DFT results

Task: estimate the r²SCAN result for MoSi3 (Pmma).
Answer: average volume per atom 15.3 A^3/atom

Task: estimate the r²SCAN result for Zn3ScN3 (P63/mmc).
Answer: average volume per atom 11.4 A^3/atom

Task: estimate the r²SCAN result for ZrTi2Nb (P4/mmm).
Answer: average volume per atom 19.2 A^3/atom

Task: estimate the r²SCAN+rVV10 result for RbAcTe2 (Fm-3m).
Answer: average volume per atom 35.1 A^3/atom

Task: estimate the r²SCAN+U result for NiIn2O5 (C2/m).
Answer: average volume per atom 11.5 A^3/atom

Task: estimate the r²SCAN result for BeSiO3 (R-3).
Answer: average volume per atom 8.0 A^3/atom

Q: What does r²SCAN give for KCu2Cl4F (P21/c)?
A: The average volume per atom is 22.6 A^3/atom.

Task: estimate the r²SCAN result for Mn4IrPt2Ga (I-4m2).
Answer: average volume per atom 14.4 A^3/atom

Task: estimate the rev-vdW-DF2 result for ZrTi2S6 (P-31m).
Answer: average volume per atom 20.1 A^3/atom

Task: estimate the r²SCAN result for FeGa2Sn (P4/mmm).
Answer: average volume per atom 18.6 A^3/atom

Measurements on YN (Fm-3m) find a volume of 14.50 Å³/atom (diffraction).
Task: estimate the r²SCAN result for rock-salt YN (Fm-3m) (no spin).
Answer: average volume per atom 14.7 A^3/atom

Task: estimate the r²SCAN result for LaTi4Pd2 (P4/nmm).
Answer: average volume per atom 19.8 A^3/atom

Task: estimate the r²SCAN result for HgSe2S4 (C2).
Answer: average volume per atom 26.4 A^3/atom

Q: What does r²SCAN give for GdIrO3 (Pnma)?
A: The average volume per atom is 11.8 A^3/atom.

Q: What does r²SCAN+rVV10 give for BiGeS4 (P1) (NM calculation)?
A: The average volume per atom is 25.7 A^3/atom.

Task: estimate the r²SCAN+rVV10 result for Mg2VSe4F (P-1).
Answer: average volume per atom 19.9 A^3/atom